Calculated properties

La$_2$W$_4$Pb$_3$SiC$_2$ (space group I4mm) by HISS -> calculated E$_{gap}$ 0.00 eV
KRhSe$_2$ (space group R$\bar{3}$m) by PET-OMat-S (machine-learned potential) -> second-order elastic constant C$_{44}$ 25.10 GPa, polycrystalline Poisson's ratio ν (Hill average) 0.264, longitudinal wave velocity of the polycrystalline aggregate 4.065 km/s, polycrystalline shear wave velocity 2.302 km/s, Debye temperature from elastic constants 266.4 K
Nb$_2$MoZn (space group P4/mmm) by DFT-PBEsol -> density of electronic states g(E) within roughly 0.2 eV on either side of the Fermi level 0.510 states/eV per atom
InAl5P6 (space group P3m1) by DFT-PBEsol -> calculated minimum direct band gap 1.627 eV
YZn2Al (space group R-3m) by DFT-PBEsol -> orientation-averaged ρλ product 11.70 10⁻¹⁶ Ω m², (ρλ)_ab 12.11 10⁻¹⁶ Ω m², ρ$_0$ × λ (∥ c) 10.96 10⁻¹⁶ Ω m², polycrystalline Poisson's ratio ν (Hill average) 0.272, longitudinal wave velocity of the polycrystalline aggregate 4.916 km/s, polycrystalline shear wave velocity 2.751 km/s
LuWO$_4$ (space group P2/c), +2.4% biaxial strain in the (010) plane by MACE-MPA-0 (machine-learned potential) -> lowest q = 0 optical phonon frequency ν$_{opt}$ (minus sign if imaginary) 79.35 cm^-1
AgHg$_2$AlTe$_4$ (space group I$\bar{4}$2m), at 6 GPa by r2SCAN+rVV10 -> cell volume per atom 29.3 Å^3/atom
NiCu$_2$Al$_4$ (space group I4/mmm) by PBEsol+DMFT -> calculated E$_{gap}$ 0.00 eV
Au$_4$Te$_2$SeS (space group Cm) by DFT-PBEsol -> average nearest-neighbor distance around S (CN = 4) 2.582 angstrom, average nearest-neighbor distance around Se (CN = 4) 2.689 angstrom
B$_2$AsN (space group P$\bar{4}$m2), at 2 GPa by PET-OMat-S (machine-learned potential) -> lowest q = 0 optical phonon frequency ν$_{opt}$ (minus sign if imaginary) 304.9 cm^-1
calcium silicon nitride (space group I$\bar{4}$2d) by PET-OMat-S+D3(BJ) (machine-learned potential) -> cell volume per atom 11.9 Å^3/atom; vs observed: CaSiN2 (Pbca): volume = 12.11 Å³/atom (150 K, diffraction)
MgPb$_2$SSe$_2$ (space group Cmc2$_1$) by SCAN -> electron effective mass 0.22 m_e